rhombohedral CaPdGaGe (R3m)
functional: DFT (r2SCAN)
lattice constant a: 4.246 Å
lattice constant c: 16.09 Å
density: 5.727 g/cm³
mean distance to the nearest neighbour: 2.660 Å

L12 VPd3, under biaxial strain of +0.8% in the (111) plane
functional: SevenNet-0 (machine-learned potential)
remark: not the ground state; without LO-TO splitting
top optical phonon: 178 cm⁻¹

Li3N (Pm-3m), +1.5% uniaxial strain along [001]
functional: WC
computed smallest direct gap: 1.601 eV

TiO2-II, under biaxial strain of -1.5% in the (001) plane
functional: DFT-PBEsol
volume: 10.0 Å³ per atom
expt.: unstrained TiO2 (P42/mnm): volume = 10.41 Å³/atom (diffraction)

Ga2TeSe (R-3m)
functional: BEEF-vdW
density of states within about 0.2 eV of the Fermi level: 0.478 states/eV per atom
mean Fermi velocity: 8.123 10⁵ m/s

rhombohedral TlBiTe2 (R3m)
functional: GW (G₀W₀@HSE06)
computed smallest direct gap: 1.066 eV

monoclinic Ta5Co (C2/m)
functional: DFT-PBEsol
volume: 16.4 Å³ per atom

tetragonal ThNBr (P4/nmm)
functional: hybrid DFT (HSE06)
remark: doubtful: it relaxed to a cell whose proportions differ from the given one's by over 8%
lowest optical phonon at the zone centre (negative if imaginary): 62.32 cm⁻¹